DFT results

HSE06 hybrid DFT predicts that CaCd₃La₂ (space group P4/mmm, no. 123) (with the lattice vectors of CaLa₂Zn₃) has a minimum optical phonon frequency ω_min at the Γ point (imaginary modes negative) of 68.72 1/cm.
HSE06 hybrid DFT predicts that GeMoNbTi (space group P4mm, no. 99) has a density of states N(E) averaged over approximately EF ± 0.2 eV of 0.545 states/eV per atom, an average Fermi velocity of 4.063 10⁵ m/s, a Voigt–Reuss–Hill shear modulus of 89.21 GPa, a Hill-averaged Young's modulus of 231.6 GPa, an elastic constant C11 of 283.1 GPa and an elastic constant C12 of 155.4 GPa.
DFT (PBEsol) predicts that Ca₆SSe₄Te (space group C2/m, no. 12) has a directional harmonic mean hole mass ⟨1/mh*⟩⁻¹ of 0.407 m_e, a Voigt–Reuss–Hill shear modulus of 33.63 GPa, a Hill-averaged Young's modulus of 82.64 GPa, a ν (Hill average) of 0.229 and a polycrystalline longitudinal elastic wave velocity vl of 4.982 km s⁻¹.
r2SCAN meta-GGA gives CuFe₂V (space group I4̄m2, no. 119) (remark: doubtful) a net magnetic moment μ of 0.75 μB per atom.
r2SCAN meta-GGA gives Ge₅Si₂Sn (space group Pmm2, no. 25) a mean atomic volume of 23.4 Å^3/atom.
r2SCAN meta-GGA gives Br₂Cs₂F₂Pt (space group Pmm2, no. 25) an electron band mass of 1.25 m_e.
rVV10 predicts that KS₇Se (space group Cm, no. 8) has a density of 2.319 g/cm3, a mean NN distance of 2.100 Å, a lattice constant a of 9.727 Å, a lattice parameter b of 9.529 Å, a c lattice constant of 5.296 Å and a conventional unit cell angle β of 92.19 °.
r2SCAN meta-GGA predicts that GaMnV (space group I4mm, no. 107) (remark: without LO-TO splitting) has a maximum zone-center phonon frequency (no LO-TO splitting) of 357 1/cm.
r2SCAN meta-GGA predicts that Al₂Co₃Hf (space group P4/mmm, no. 123) has a mean atomic volume of 12.6 Å^3/atom.
DFT (PBEsol) gives Li5Pt (space group P4/mmm) a ΔHf of -0.20 eV per atom.
HSE06 hybrid DFT predicts that Al₄AsP₂Sb (space group I4̄2m, no. 121) has a computed energy band gap of 1.57 eV.
MS0 gives AgCdSn₂Sr (space group I4̄m2, no. 119) a density of states N(E) averaged over approximately EF ± 0.2 eV of 0.219 states/eV per atom.
N12 gives CMn₃Pd (space group Pm3̄m, no. 221) (remark: not the ground state) a density of states N(E) averaged over approximately EF ± 0.2 eV of 1.111 states/eV per atom, a spin polarization around the Fermi energy of 21.18 % and a maximum local spin moment of 2.549 μ_B.
r2SCAN meta-GGA predicts that Ag₂CdGeTe₄ (space group I4̄, no. 82) has an electron band mass of 0.05 m_e.
r2SCAN meta-GGA predicts that BAl3P2As2 (space group Pmm2) has an electron band mass of 0.35 m_e.
r2SCAN meta-GGA predicts that CdMgSTe₃Zn₂ (space group Cm, no. 8) (remark: doubtful) has an εs of 10.2.
r2SCAN meta-GGA gives Al₂LaNi (space group Cmcm, no. 63) a density of states N(E) averaged over approximately EF ± 0.2 eV of 0.534 states/eV per atom.
PET-OMat-S (machine-learned potential) predicts that In2BAl2Sb5 (space group Imm2) has a minimum optical phonon frequency ω_min at the Γ point (imaginary modes negative) of 41.69 1/cm.
r2SCAN meta-GGA gives scheelite-type yttrium orthovanadate (space group I4₁/a, no. 88) (uniaxially strained by +2% along [001], zero transverse strain) a strain energy Es of 3.141 meV per atom and a uniaxial stress (+ tensile, − compressive) of 4.135 GPa.
HSE06 hybrid DFT gives Sc₂C (discandium carbide) (space group P3̄m1, no. 164) (remark: without LO-TO splitting) a maximum zone-center phonon frequency (no LO-TO splitting) of 474 1/cm.
In experiments on BaSiZn (P63/mmc), the volume is 26.90 Å³/atom (diffraction). HSE06 hybrid DFT predicts that BaSiZn (space group P6̄m2, no. 187) has a mean atomic volume of 27.0 Å^3/atom.
rVV10 predicts that GaInSeTe (space group P3m1, no. 156) has an elastic constant C44 of 7.23 GPa and a ν (Hill average) of 0.289.
In experiments on unstrained Ni3Pt (Cu3Au type, Pm-3m), the saturation moment per atom is 0.415 μB (0 K, ordered state). AM05 gives Cu3Au-type Ni₃Pt (-1% equibiaxial strain in (110)) a net magnetic moment μ of 0.55 μB per atom.
DFT (PBEsol) gives Cs2MnCl5Br (space group I4mm) a net magnetic moment μ of 0.33 μB per atom.
r2SCAN meta-GGA predicts that Ge₄Nb₄Ta₂TiZr (space group I4mm, no. 107) has a computed energy band gap of 0.00 eV.
MVS predicts that Cu₄InSn (space group F4̄3m, no. 216) (with the lattice vectors of AgCu₄Sn) has a density of states N(E) averaged over approximately EF ± 0.2 eV of 0.256 states/eV per atom.
DFT-LDA predicts that AlSb (aluminum antimonide) (space group P6₃/mmc, no. 194) (+2% equibiaxial strain in (0001)) has a minimum optical phonon frequency ω_min at the Γ point (imaginary modes negative) of 107.6 1/cm.
r2SCAN meta-GGA predicts that Cd₂Mg₃Te₆Zn (space group P1, no. 1) has a directional harmonic mean hole mass ⟨1/mh*⟩⁻¹ of 0.340 m_e, a highest Γ-point phonon frequency of the simulation cell of 262.3 1/cm and a mixing energy relative to CdZn₂Te₃ and CdMg₂Te₃ in the Cc structure of 4.927 meV per atom.
HSEsol gives ReVB2 (space group Amm2) (remark: without LO-TO splitting) a maximum zone-center phonon frequency (no LO-TO splitting) of 771 1/cm.
DFT (PBEsol) predicts that LaSr (space group P4/nmm, no. 129) has a density of 4.486 g/cm3, a mean NN distance of 3.694 Å, a lattice constant a of 3.835 Å, a c lattice constant of 11.41 Å and a mean distance d_avg of the 12 nearest atoms from the Sr site of 4.021 Å.
rev-vdW-DF2 predicts that BaCdGaMg₂ (space group I4mm, no. 107) has a computed energy band gap of 0.00 eV.
HSE12s predicts that AlW₂ (space group I4/mcm, no. 140) (remark: without LO-TO splitting) has a maximum zone-center phonon frequency (no LO-TO splitting) of 553 1/cm.